DFT results

When TaVO5 (tantalum vanadium oxide) (Pmm2, no. 25) ([010]–[001] shear strain: +4.5%) is calculated with DFT-PBE, the me* is 2.41 m_e.

We ran DFT-PBEsol on intermetallic Au3Ag2Sn (C2/m, no. 12) (biaxially strained by +2.4% in the (001) plane) and found that its N(E) within ~0.2 eV of EF is 0.270 states/eV per atom and its mean in-plane normal stress in the tension-positive convention is 4.066 GPa.

We ran optB88-vdW on alpha-Ti and found that its N(E) within ~0.2 eV of EF is 1.097 states/eV per atom, its average Fermi velocity is 2.538 10⁵ m/s, its G_Hill is 42.86 GPa, its isotropic Young's modulus in the Voigt–Reuss–Hill (VRH) scheme is 114.5 GPa, its C11 is 174.2 GPa and its C12 is 88.93 GPa. Measurements on it find a shear modulus of 43 GPa (α hcp), a Young's modulus of 110 GPa (hcp), a C11 of 162.4 GPa (α, hexagonal close-packed, single crystal, 298 K, adiabatic) and a C12 of 92 GPa (hcp alpha, single crystal, ultrasonic).

We ran DFT-PBE on LaIn2N3 (P-3m1) and found that its V/N is 14.8 Å^3/atom.